Within r2SCAN+SOC, Mg5ZnS2Te4 (P3m1) is found to have a volume of 29.0 Å³/atom.
AgLaSn (P4/nmm) was studied in r2SCAN, where its volume equals 27.3 Å³/atom.
ordered GeAs0.5P0.5 (I4_1md) was studied in HSE06, where its volume equals 18.9 Å³/atom.
Within PET-OMat-S (machine-learned potential), MgZrCo (Cmcm) is found to have a volume of 18.6 Å³/atom.
Na2PbI4 (Cmmm) was studied in r2SCAN, where its volume equals 39.1 Å³/atom.
Within PBEsol, Ta2WSiC4 (P3m1) is found to have a volume of 12.7 Å³/atom.
In experiments on unstrained Fe3Sn (P63/mmc), the volume is 13.98 Å³/atom (diffraction). Within PBEsol, D019 Fe3Sn (P63/mmc) (-2.4% biaxial strain in the (0001) plane) is found to have a volume of 12.8 Å³/atom.
Within HSE06, Si2ZrTiO8 (Cmm2) is found to have a volume of 9.6 Å³/atom.
Within PET-MAD-S 1.6+D3(BJ) (machine-learned potential), Hf2S4Br3Cl (P1) is found to have a volume of 25.2 Å³/atom.
ScRhAu2 (P4/mmm) (+3% uniaxial deformation along [110]) was studied in HSE06, where its volume equals 16.6 Å³/atom.
Within PBEsol, LaPtSn3 (I4mm) is found to have a volume of 25.2 Å³/atom.
Within LDA, Sb4O4TeS (Cmmm) is found to have a volume of 16.7 Å³/atom.